Computed values

Task: estimate the PBE result for LaMn2Al2B (P4/mmm).
Answer: K0 109 GPa

Task: estimate the PBE result for Ce3Co7P5 (I-4m2, No. 119).
Answer: atomic volume 14 Å³/atom

Task: estimate the r2SCAN result for PaIrIn (Pnma, No. 62) (NM calculation).
Answer: formation enthalpy -0.7 eV per atom

Q: What does G₀W₀@r²SCAN give for SrZrN2 (R-3m, No. 166)?
A: The smallest direct quasiparticle gap from G0W0 on top of r2SCAN is 1.69 eV and the lowest direct bandgap relative to the fundamental bandgap (one-shot GW from r2SCAN) is 0.53 eV.

Task: estimate the r²SCAN+rVV10 result for LaAuO2(SeO4) (C2/m, No. 12).
Answer: formation enthalpy -1.5 eV per atom

Q: What does HSE06 give for hexagonal Lu2O3?
A: The calculated VBM–CBM gap is 5.5 eV.
In experiments on Lu2O3 (Ia-3), the band gap is 5.5 eV.

Q: What does r2SCAN give for LaAu2Sn (R-3m) (no spin)?
A: The mass per unit volume is 11.19 g/cm3, the atomisation energy per atom is 4.28 eV per atom and the density of states at the Fermi energy is 0.38 per eV per atom.

Q: What does PBE give for AgInS2 (R-3m, No. 166)?
A: The calculated VBM–CBM gap is 0.0 eV.
Experimentally, AgInS2 (I-42d) has a band gap of 1.87 eV (300 K).